DFT results

- hexagonal TaSi₂: PBEsol atomic volume 14.3 Å³ per atom [experiment: volume 14.47 Å³/atom (diffraction)]
- monoclinic ordered InP₀.₆Sb₀.₄ (Cm, monoclinic): PBE+D3 (remark: doubtful: it includes the strain energy of another functional's geometry) formation energy per atom -0.17 eV atom⁻¹
- monoclinic CsRbNa₂H₄O₄ (Cm, monoclinic): PBE G_H 4.53 GPa, Hill-averaged Young's modulus 11.79 GPa, maximum zone-centre vibrational frequency of the computational cell 3729 cm-1, Hill-averaged Poisson ratio 0.302, speed of sound (longitudinal, polycrystalline) 2.541 km/s, S-wave velocity of the polycrystalline material 1.352 km/s
- cubic NbCoPb (F4̄3m, cubic), (110) surface, 10.6 Å thick: PBE vacuum work function 3.96 eV
- rhombohedral GeSb₂Te₄ (R3̄m, rhombohedral), (101̄1) surface, 3.7 Å thick: PBEsol vacuum work function 4.89 eV
- KO3Br, (11-20) film, about 12 Å thick, with Se for the outermost O: PBEsol mean nearest-neighbour (NN) spacing 1.958 Å, thickness d from the bottommost to the topmost atom 12.66 Å, distance from a substituted site to the nearest host atom in the film 2.279 Å
- orthorhombic TiNbSi₄ (F222, orthorhombic): PBEsol wavenumber of the lowest-lying optical phonon at the Brillouin zone centre (negative if imaginary) 183.1 cm-1
- rhombohedral MgSnAs₂ (R3m, rhombohedral), (112̄0) surface, 6.4 Å thick: PBEsol vacuum work function 5.02 eV
- W2Mo (P-3m1), (10-10) surface, 3.8 Å film: PBE vacuum work function 4.26 eV
- monoclinic W₂MoReS₈ (Pm, monoclinic), nanosheet, 2 layers thick: r2SCAN+D3(BJ) vacuum work function 4.15 eV
- tetragonal ordered AlP₀.₂As₀.₈ (I4̄m2, tetragonal): PBEsol elastic constant C13 56.76 GPa, elastic constant C33 110.8 GPa, elastic constant C44 52.69 GPa, Hill-averaged Poisson ratio 0.271, H_V (empirical estimate) 6.141 GPa, speed of sound (longitudinal, polycrystalline) 6.123 km/s
- monoclinic Si₂CGe (Cm, monoclinic), (010) surface, 8.6 Å thick: LDA ionization energy 4.98 eV
- GaAlNAs (P3m1), neutral N vacancy, 36-atom cell: PBE mean radial shift ⟨Δr⟩ of the defect's first neighbours (negative if inward) -0.875 Å, greatest distance moved by any host atom 0.875 Å
- tetragonal Zr₂CO (P4/mmm, tetragonal), neutral oxygen interstitial (Oᵢ), 32-atom cell, chemical potentials of the pure elements: MACE-MPA-0 (machine-learned potential) formation energy -1.79 eV
- trigonal In₃Ga₂AlN₆ (P3m1, trigonal), neutral indium vacancy (V_In) (site 1 of 3), 36-atom cell, chemical potentials of the pure elements: PBE formation energy 5.47 eV
- monoclinic ordered Sb₂Se₀.₅Te₂.₅ (P2/m, monoclinic): MACE-MPA-0+D3(BJ) (machine-learned potential) (remark: without LO-TO splitting) highest optical phonon frequency at Γ 177 cm-1
- white tin (Sn), lead substitutional (Pb_Sn), 12.5% Pb doping: PW91 average DOS within approximately ±0.4 eV of the Fermi level 0.538 states/eV per atom
- ε-Cu₃Sb (Pmmn, orthorhombic), (100) surface, 8.6 Å thick: PBE+D4 theoretical electronic band gap 0.00 eV
- orthorhombic FeCoNi (Imm2, orthorhombic), (010) surface, 8.8 Å thick: PBE net magnetic moment μ 1.67 μB per atom
- cubic PtBiTe (P2₁3, cubic), (001) surface, 13.5 Å thick: PBE vacuum work function 4.32 eV
- In2ScGa2AlN6 (Cm): PBEsol orientationally averaged effective hole mass (harmonic average) 1.167 m₀, alloy formation enthalpy from the Cm parent compounds In₂Ga₃AlN₆ and In₂Sc₃AlN₆ 22.16 meV per atom
- tetragonal CrTaO₄ (I4₁md, tetragonal): HSE06 maximum atom-resolved spin moment 2.462 μ_B
- TiP-type HfP: PBEsol average DOS within approximately ±0.2 eV of the Fermi level 0.242 states/eV per atom
- hexagonal Cs₃HBr₂ (P6̄m2, hexagonal), (112̄0) surface, 4.9 Å thick: PBE+D3 (remark: doubtful: it includes the strain energy of another functional's geometry) surface energy σ 0.21 J m⁻²